We ran DFT (r2SCAN) on full-Heusler Co2FeSn and found that its maximum local magnetic moment is 3.19 Bohr magnetons, its volume magnetization μ0M is 1.32 T, its absolute value of the spin polarization at EF is 100 % and its energy of the lowest non-ferromagnetic order relative to the ferromagnetic state is 153 meV per magnetic atom. Experimentally, Co2FeSn (Fm-3m) has a saturation moment per atom of 1.295 μB (film, 5 K, magnetometry).
When Th2SbP (R-3m) is calculated with DFT (r2SCAN), the formation enthalpy is -1.4 eV atom⁻¹.
We ran DFT (r2SCAN) on tetragonal Nb4WSi3 (I4/mcm, No. 140) and found that its average volume per atom is 16 A^3/atom.
We ran DFT (r2SCAN) on the (331) surface of TiNiSb (F-43m) and found that its surface formation energy is 1.2 J/m^2.
We ran r2SCAN+rVV10 on monoclinic Al2Te2Se(310) (Cc, No. 9) (remark: may be polar) and found that its surface formation energy is 0.5 J/m^2.
When the (332) surface of Hf2Si (I4/mcm) is calculated with DFT-PBEsol, the electron work function is 4.1 eV.
When CaY2Ge4O12 (Cmme) is calculated with DFT (r2SCAN), the G is 61 GPa and the Young's modulus is 158 GPa.
When cubic Zr2Co (Fd-3m, No. 227) is calculated with DFT (r2SCAN) (remark: the magnetic order is undecided), the total magnetic moment per atom is 0.0 μB/atom.